We ran DFT-r2SCAN on the (111) surface of diamond-cubic Ge (space group Fd-3m) (13.1 Å film, hydrogen-capped) and found that its electron affinity is 3.86 eV. When the (11-20) surface of InScNP (space group R3m) (7.5 Å film) is calculated with DFT-PBE, the electron affinity is 3.62 eV. We ran vdW-DF-C09 on the trigonal InAlSbAs(11-20) surface (space group P3m1) (d_slab = 10.9 Å) and found that its electron affinity is 4.12 eV. When an atomically thin sheet of monoclinic MoSeTe (space group Cm) (1-layer-thick film) is calculated with DFT (LDA), the electron affinity is 3.92 eV. When the tetragonal SrNi2As2(101) surface (space group I4/mmm) (d_slab = 3.9 Å) is calculated with DFT-PBE, the electron affinity is 4.50 eV. We ran DFT-PBE on a (110) film of BSb (about 8 Å thick, with N for the outermost Sb) and found that its electron affinity is 5.38 eV. We ran r²SCAN+D3(BJ) on a sheet of Hf2ZrS2Se4 (space group Cm) (1 layer) and found that its electron affinity is 5.00 eV. When the (001) surface of ZnSn2O5 (space group Cmcm) (5.2 Å film) is calculated with DFT-PBE, the electron affinity is 6.06 eV. When the orthorhombic HfTiO4(010) surface (space group P2_12_12) (d_slab = 10.1 Å) is calculated with DFT-HSE06, the electron affinity is 3.34 eV. We ran PBEsol+SOC on an atomically thin sheet of ZrF2 and found that its electron affinity is 2.68 eV. We ran HSE06@PBE on the monoclinic GaAlNP(010) surface (space group Cm) (d_slab = 8.7 Å) and found that its electron affinity is 3.60 eV. When the monoclinic SiCO4(010) surface (space group Cc) (d_slab = 3.9 Å) is calculated with PBE+D3, the electron affinity is 2.24 eV. Experiment gives Gd2O3 (Ia-3) an electron affinity of 2.5 eV. We ran DFT-PBEsol on the (0001) surface of hexagonal Gd2O3 (space group P-3m1) (11.7 Å film) and found that its electron affinity is 2.86 eV. We ran HSE06@PBE on the (001) surface of YNbO4 (space group P2/c) (10.6 Å film) and found that its electron affinity is 2.87 eV. Measurements on SnS2 (2H polytype, hexagonal layered, P-3m1) find an electron affinity of 4.16 eV (single crystal, (001) face, 300 K, IPES and XPS secondary electron cut-off). When the cubic SnS2(001) surface (space group Fd-3m) (d_slab = 7.9 Å) is calculated with DFT-PBE, the electron affinity is 5.06 eV. We ran DFT-PBEsol on a (110) film of SiS2 (about 10 Å thick, with Te for the outermost S) and found that its electron affinity is 4.18 eV.